Calculated properties

Q: What does DFT-LDA give for NiCu (Pm-3m)?
A: The heat of formation is 0.09 eV atom⁻¹.

Q: What does PET-MAD-S 1.6 (machine-learned potential) give for rutile (TiO2) (+0.5% (001) biaxial strain)?
A: The atomic volume is 10.5 A^3/atom.
As measured, unstrained TiO2 (P42/mnm) has a volume of 10.39 Å³/atom (300 K, diffraction).

Q: What does PW91 give for Mo3NbC3Si (Immm)?
A: The calculated bandgap energy is 0.00 eV.

Task: estimate the GGA-PBEsol result for In2AlN2As (Pm).
Answer: cell parameter a 6.356 angstrom, lattice parameter b 3.544 angstrom, lattice constant c 9.030 angstrom, ρ_calc 5.881 g/cc, average nearest-neighbour interatomic distance 2.130 angstrom and lattice parameter β (conventional cell) 93.38 °

Task: estimate the GGA-PBE result for the indium aluminum nitride In2AlN3 (I-4m2).
Answer: directional harmonic mean hole mass ⟨1/m_h*⟩⁻¹ 0.165 m0, polycrystalline shear modulus in the Voigt-Reuss-Hill approximation 67.73 GPa, VRH-averaged elastic modulus E 175.5 GPa, elastic stiffness constant C11 257.4 GPa and elastic stiffness constant C12 54.27 GPa

Q: What does r2SCAN meta-GGA give for ZrSiO4 (F-43m) (5 GPa) (remark: without LO-TO splitting)?
A: The highest Γ-point phonon frequency is 1132 cm-1.
Experiment gives ZrSiO4 (zircon, tetragonal, I41/amd) at ambient pressure a highest zone-centre phonon of 1008 cm⁻¹ (Raman spectroscopy).

Q: What does GGA-PBEsol give for the sodium titanium oxide NaTiO2 (R-3m)?
A: The ρ_calc is 3.292 g/cc, the average nearest-neighbour interatomic distance is 2.083 angstrom, the cell parameter a is 3.018 angstrom, the lattice constant c is 19.74 angstrom and the ⟨d⟩ from the Na site to its 2 NNs is 2.258 angstrom.
As measured, it has a = 3.045, c = 16.262 Å (295 K, powder diffraction).

Task: estimate the HSE06@PBE result for a 2D form of ordered Hf0.5Zr0.5S2.
Answer: calculated lowest direct band-gap energy E_dir 2.085 eV

Q: What does r2SCAN meta-GGA give for ordered In0.375Ga0.25Al0.375P (Cm) (+1.5% (001) biaxial strain)?
A: The directional harmonic mean hole mass ⟨1/m_h*⟩⁻¹ is 0.269 m0, the E_strain is 5.018 meV atom⁻¹ and the mean in-plane stress σ_∥ (positive = tensile) is 2.413 GPa.

Q: What does r²SCAN+D4 give for SrCdZnAs2 (P3m1) (+1% biaxial strain in the (0001) plane) (remark: without LO-TO splitting)?
A: The highest Γ-point phonon frequency is 186 cm-1.

Task: estimate the GGA-PBE result for the indium vanadium oxide InVO4 (Cmmm).
Answer: calculated lowest direct band-gap energy E_dir 0.572 eV

Task: estimate the GFN1-xTB (tight binding) result for ordered Sn0.3Ge0.4Si0.3 (Cm) (+2% (11-20) biaxial strain).
Answer: atomic volume 26.2 A^3/atom

Q: What does non-SCC DFTB (tight binding) give for 2H-SiC (P63mc) (-1.5% uniaxial strain along [0001])?
A: The E_strain is 3.997 meV atom⁻¹ and the σ_uniaxial (tensile > 0) is -8.323 GPa.

Q: What does GGA-PBEsol give for Ba2ZrTiO6 (P4/mmm)?
A: The ρ_calc is 6.168 g/cc, the average nearest-neighbour interatomic distance is 2.175 angstrom, the cell parameter a is 4.106 angstrom, the lattice constant c is 8.141 angstrom and the ⟨d⟩ from the Ba site to its 12 NNs is 2.895 angstrom.

Q: What does GW (G0W0 from PBE) give for LiI (P63mc) (+2.4% biaxial strain in the (0001) plane)?
A: The calculated bandgap energy is 6.27 eV.
Experiment gives LiI (P63mc) an optical gap of 6.12 eV (film, exciton spectrum).

Task: estimate the rev-vdW-DF2 result for In2Ge2O5 (P-3m1).
Answer: heat of formation -1.22 eV atom⁻¹